{"compound": "rhombohedral BiLiO3", "space_group": "R-3c", "system": "lattice parameters set to LiNbO3 values", "measured": "unstrained BiLiO3 (Pccn): optical gap = 1.63 eV (diffuse reflectance)", "method": "PBE", "computed energy band gap [eV]": 1.2}
{"compound": "trigonal CHfPbSn", "space_group": "P3m1", "method": "revPBE", "electronic density of states near the Fermi level (within about 0.2 eV) [states/eV per atom]": 0.563}
{"compound": "rhombohedral AlInO6Zn3", "space_group": "R3m", "method": "SCAN", "me* [m_0]": 0.22}
{"compound": "rhombohedral Ni3O6Te", "space_group": "R3", "system": "-3% (0001) biaxial strain, out-of-plane dimension fixed", "method": "r²SCAN", "me* [m_0]": 0.43}
{"compound": "Hf3ZrSe4Te4", "system": "sheet", "method": "PBE", "workfunction [eV]": 4.8}
{"compound": "Co2Ni2SiGe", "space_group": "Pm", "system": "+1.5% uniaxial strain along [001]", "method": "PBEsol", "a-axis length [Å]": 4.924, "cell parameter along the b axis [Å]": 3.687, "c lattice constant [Å]": 7.202, "density ρ [g cm⁻³]": 8.533, "nearest-neighbor distance averaged over all atoms [Å]": 2.308, "shortest Co nearest-neighbour distance [Å]": 2.253}
{"compound": "Na3As-type Na3Sb", "system": "at 8 GPa", "measured": "Na3Sb (P63/mmc) at ambient pressure: volume = 29.48 Å³/atom (diffraction)", "method": "PET-OMAD-S (machine-learned potential)", "average volume per atom [A^3/atom]": 23}
{"compound": "hexagonal MoSe4Ta", "space_group": "P-6m2", "system": "+3% (0001) biaxial strain, out-of-plane dimension fixed", "method": "PBE+D3(BJ)", "remark": "without LO-TO splitting", "top zone-centre optical mode [1/cm]": 320}
{"compound": "trigonal Al2N3Y", "space_group": "P-3m1", "method": "r2SCAN+rVV10", "E_f [eV atom⁻¹]": -1.4}
{"compound": "tetragonal CNi8O", "space_group": "P4/mmm", "system": "+2% [001] uniaxial strain", "method": "PBEsol", "total magnetic moment per atom [μ_B/atom]": 0.2}
{"compound": "hexagonal ordered In0.5Ga0.5S", "space_group": "P-6m2", "method": "PET-OMat-S+D3(BJ) (machine-learned potential)", "remark": "without LO-TO splitting", "top zone-centre optical mode [1/cm]": 329}
{"compound": "rhombohedral HfN4Nb3", "space_group": "R-3m", "method": "PW91", "electronic density of states near the Fermi level (within about 0.2 eV) [states/eV per atom]": 0.431}
{"compound": "trigonal C2Si", "space_group": "P3m1", "method": "HSE06@PBE", "computed energy band gap [eV]": 2.2}
{"compound": "trigonal ordered Sc0.5Al0.5N", "space_group": "P3m1", "method": "HSE06", "computed energy band gap [eV]": 4.5}
{"compound": "B4PN3", "space_group": "P-43m", "method": "r²SCAN", "average volume per atom [A^3/atom]": 7}
{"compound": "cubic ordered KTa0.5Nb0.5O3", "space_group": "Fm-3m", "measured": "KTa0.5Nb0.5O3 (alloy): band gap = 3.6 eV", "method": "LDA", "computed energy band gap [eV]": 1.7}
{"compound": "rhombohedral Co2NiRuSi8", "space_group": "R3m", "method": "LAK", "electronic density of states near the Fermi level (within about 0.4 eV) [states/eV per atom]": 0.296}
{"compound": "monoclinic ordered TiNiGe0.5Si1.5", "space_group": "Pm", "system": "biaxially strained by +2% in the (001) plane", "method": "PET-OMat-S (machine-learned potential)", "average volume per atom [A^3/atom]": 14}
{"compound": "layered α-AlLiO2", "measured": "AlLiO2 (phase not stated): refractive index = 1.624 (at 589 nm, in the basal plane)", "method": "LDA", "lowest optical-branch frequency at the BZ center (negative for an imaginary mode) [1/cm]": 266.0, "average ε∞": 3.084, "polarization-averaged long-wavelength refractive index": 1.756, "signed birefringence (nε − nω)": -0.049}
{"compound": "monoclinic Co4NiSi10", "space_group": "C2/m", "system": "-0.8% [001] uniaxial strain", "method": "PBE", "average volume per atom [A^3/atom]": 13}
{"compound": "rock-salt HfN", "space_group": "Fm-3m", "measured": "volume = 11.53 Å³/atom (diffraction)", "method": "PBEsol", "average volume per atom [A^3/atom]": 11}
{"compound": "Al2B3N3P2", "space_group": "Cm", "method": "r²SCAN", "E_f [eV atom⁻¹]": -0.6}
{"compound": "BaSrHf2O6", "space_group": "P4/mmm", "system": "at 6 GPa", "method": "r²SCAN", "me* [m_0]": 0.47}
{"compound": "cubic perovskite BaO3Zr", "system": "at 1.5 GPa", "measured": "BaO3Zr (Pm-3m) at ambient pressure: volume = 14.73 Å³/atom (diffraction)", "method": "MACE-MPA-0 (machine-learned potential)", "average volume per atom [A^3/atom]": 15}